| Crystal | Symmetry | System | Functional | Remark | Result | measured |
|---|---|---|---|---|---|---|
| Cs2InCrI2Cl4 | I4/mmm | - | hybrid DFT (HSE06) | - | largest local spin magnetic moment μ_spin 2.994 Bohr magnetons | - |
| rhombohedral InMoMg₂O₆ | R3 | - | MVS | - | largest local spin magnetic moment μ_spin 0.876 Bohr magnetons | - |
| tetragonal Cr₂ReO₆ | P4₂/mnm | - | vdW-DF-C09 | - | largest local spin magnetic moment μ_spin 2.663 Bohr magnetons | ordered moment = 1.63 μB (for Cr, 2 K, neutron powder diffraction) |
| rhombohedral Mn₂La₃Sb₃O₁₄ | R-3m | - | DFT-LDA | - | largest local spin magnetic moment μ_spin 4.775 Bohr magnetons | - |
| monoclinic lithium trivanadate (LiV₃O₈) | P2₁/m | Ge at the vanadium position (5-fold site), 1 in 12 | DFT-LDA | doubtful: differences from other cells or methods may come from unequal k-meshes, smearings or other settings | largest local spin magnetic moment μ_spin 0.434 Bohr magnetons | - |
| trigonal Pd₂MnO₆ | P-31m | - | PBEsol+SOC | - | largest local spin magnetic moment μ_spin 2.710 Bohr magnetons; maximum absolute site-resolved orbital moment m_orb 0.020 Bohr magnetons | - |
| tetragonal potassium niobate | - | Ru at the Nb position, 1 in 8 | CAM-B3LYP | doubtful: differences from other cells or methods may come from unequal k-meshes, smearings or other settings | largest local spin magnetic moment μ_spin 1.685 Bohr magnetons | - |
| hexagonal neptunium tribromide (NpBr₃) | P6₃/m | (0001) surface, 6.5 Å film | PBEsol+SOC | - | largest local spin magnetic moment μ_spin 3.719 Bohr magnetons; maximum absolute site-resolved orbital moment m_orb 4.874 Bohr magnetons | - |